Simulation summary

When tetragonal BaAg2CuF8 (I-4) is calculated with r²SCAN, the net moment is 0.1 μB/atom. When trigonal Tl2CrF6 (P-3m1) is calculated with TM (remark: doubtful: the cell isn't fully relaxed), the net moment is 0.2 μB/atom. When cubic FeIr7 (Fm-3m) is calculated with LDA, the net moment is 0.0 μB/atom. We ran r²SCAN on tetragonal Mn2AgAl3 (P4/mmm) (uniaxial strain ε = -3% along [001]) and found that its net moment is 1.0 μB/atom. When β-Mn2V2O7 is calculated with PBEsol+U, the net moment is 0.9 μB/atom. We ran LDA on rhombohedral TiNiO3 (R3c) (remark: not the ground state; doubtful: the run may have ended in a false, metastable or unconverged electronic or spin state) and found that its net moment is 0.0 μB/atom. Experiment gives TiNiO3 (R-3) a saturation moment per atom of 0.446 μB (in a saturating field, 1.5 K, pulsed-field magnetisation). When monoclinic V3Te4 (C2/m) (+1.5% shear, axes [100] and [010]) is calculated with r²SCAN, the net moment is 1.0 μB/atom. When rhombohedral Mn12Sn5 (R32) (using the Mn12Ge5 cell parameters) is calculated with PBEsol, the net moment is 0.9 μB/atom. We ran PBEsol on CuFeO2 (P63/mmc) (spins parallel) and found that its net moment is 0.3 μB/atom. Experimentally, CuFeO2 (delafossite, rhombohedral, R-3m) has a saturation moment per atom of 1.25 μB (powder, in a saturating field, 8 K, pulsed-field magnetization). When tetragonal FeRuPt4Ni4 (P4mm) is calculated with HSE06, the net moment is 0.9 μB/atom. We ran r²SCAN on cubic La6GdSe8 (Fm-3m) (-2.4% biaxial strain parallel to (001)) and found that its net moment is 0.5 μB/atom. We ran PBEsol on infinite-layer nickelate GdNiO2 and found that its net moment is 1.7 μB/atom. We ran rVV10+U on tetragonal Pr2ZnSi (P4/mmm) and found that its net moment is 1.0 μB/atom. When orthorhombic CoFeBi2O8 (Cmmm) (+1.5% biaxial strain parallel to (100)) is calculated with HSE06, the net moment is 0.4 μB/atom. We ran HSE06 on orthorhombic Zr3Co3Zn2Hg (Amm2) (Amm2 configuration, 50% heteroatomic pairs) and found that its net moment is 0.4 μB/atom. When hexagonal PdNi7 (P-6m2) is calculated with HSE06 (remark: doubtful: the cell isn't fully relaxed), the net moment is 0.8 μB/atom.